Computed values

Formula  Symmetry  Case  Functional  Result  experimental value
BaIrP  P213  (201) surface  r2SCAN+rVV10  surface energy per unit area 1.2 J m-2  -
WMoTe4  P-6m2  -  HSE06+D3  net magnetic moment μ 0.0 Bohr magnetons per atom  -
InSn4Bi4Sb3  No. 156  -  r2SCAN+rVV10  crystal density 8.03 g/cc; energy relative to competing phases 51 meV per atom; cohesive energy per atom 2.91 eV per atom; N(E_F) 0.34 per eV per atom  -
(110)-oriented Al2CO surface  No. 122  -  DFT-r2SCAN  ionization potential (IP) 5.1 eV  -
calcite-type AlBO3  -  -  DFT-r2SCAN  volume 8 Å³ per atom  volume 7.91 Å³/atom (diffraction)
Hg3O  No. 152  -  r2SCAN+D4  volume 20 Å³ per atom  -
ZnV4O11  No. 12  -  DFT-r2SCAN  net magnetic moment μ 0.0 Bohr magnetons per atom  -
ScAg3  I4/mmm  wavelength: 633, thickness: 10  r2SCAN, from the optical spectrum  free-carrier plasma energy 4.63 eV  -
ZrTaONS2  P21  -  DFT-r2SCAN  bulk modulus B_0 158 GPa  -
Zr3Os4Al  No. 166  -  DFT-r2SCAN  crystal density 13.30 g/cc; cohesive energy per atom 7.21 eV per atom; N(E_F) 0.41 per eV per atom  -
MgGeP2  I-42d  -  r2SCAN+rVV10  crystal density 3.02 g/cc; energy relative to competing phases 12 meV per atom; cohesive energy per atom 3.64 eV per atom  MgGeP2 (sphalerite, F-43m): density 2.92 g/cm³ (298 K, X-ray)
Y4RuGe8  No. 2  -  DFT-r2SCAN  enthalpy of formation -0.7 eV per atom  -